[DFT (r2SCAN)] K2BiO3 [C2/m, no. 12]: mean atomic volume = 17.2 Å³ per atom
[DFT (r2SCAN)] MgCoSn [P4/nmm, no. 129]: mean atomic volume = 18.5 Å³ per atom
[r²SCAN+U] YMnO4 [I4_1/amd, no. 141]: mean atomic volume = 13.1 Å³ per atom
[r²SCAN+rVV10] CsRbNaBi [P-3m1, no. 164]: mean atomic volume = 44.5 Å³ per atom
[DFT (r2SCAN)] potassium hexafluorobismuthate [P4_2/mcm, no. 132]: mean atomic volume = 17.6 Å³ per atom [expt.: KBiF6 (P-4c2): volume 17.33 Å³/atom (diffraction)]
[DFT (r2SCAN)] Sr2Pd4Sn3Ge [P-4m2]: mean atomic volume = 22.5 Å³ per atom
[r²SCAN+U] MnFe5(PO4)6 [P1, no. 1]: mean atomic volume = 11.9 Å³ per atom
[r²SCAN+rVV10] C22H44N2O4 [P-1, no. 2]: mean atomic volume = 7.6 Å³ per atom